Computed values

ordered Mg0.5Zn0.5F2 in P-421m was studied in RPBE (remark: doubtful: it includes the strain energy of another functional's geometry), where its energy of formation equals -2.89 eV/atom.

RuIr in R-3m was studied in PW91, where its energy of formation equals -0.01 eV/atom.

B2 MgAg in Pm-3m was studied in PBEsol, where its energy of formation equals -0.25 eV/atom. Experimentally, MgAg (Pm-3m) has a formation enthalpy of -36.9 kJ/mol, or -0.191 eV per atom (at 273 K, by solution calorimetry).

Within AM05, In2NAs in P3m1 (remark: doubtful: it includes the strain energy of another functional's geometry) is found to have an energy of formation of 0.16 eV/atom.

Ni8GeSi3 in Pm was studied in PET-OMat-S (machine-learned potential), where its energy of formation equals -0.48 eV/atom.

zinc telluride in P63mc was studied in LDA (remark: doubtful: it includes the strain energy of another functional's geometry), where its energy of formation equals -0.22 eV/atom. In the lab, ZnTe (zincblende, F-43m) shows a formation enthalpy of -119.2 kJ/mol (298 K).

Within PBEsol, PbCdTe2 in R-3m is found to have an energy of formation of -0.31 eV/atom.

manganese molybdate in P2/c was studied in PBE (remark: not the ground state; doubtful: it includes the strain energy of another functional's geometry), where its energy of formation equals -1.78 eV/atom. In experiments on MnMoO4 (monoclinic, C2/m), the formation enthalpy is -1191.6 kJ/mol (298 K).

MgRuO3 in R3c was studied in r2SCAN, where its energy of formation equals -1.84 eV/atom.

TiNbRu4Al2 in R-3m was studied in PBE (remark: doubtful: it includes the strain energy of another functional's geometry), where its energy of formation equals -0.68 eV/atom.

Within MS2, Ta4CN in P21/m (remark: doubtful: it includes the strain energy of another functional's geometry) is found to have an energy of formation of -0.72 eV/atom.

Within r2SCAN+rVV10, InGaAl10As12 in Amm2 (remark: doubtful: it includes the strain energy of another functional's geometry) is found to have an energy of formation of -0.57 eV/atom.